TiCoSi (space group P-62m) | GGA-PBEsol | volume: 12.6 Å³/atom
CuO (space group P42/mmc) | MACE-MPA-0 (machine-learned potential) | volume: 11.2 Å³/atom [experimental value: CuO (C2/c): volume 9.85 Å³/atom (diffraction)]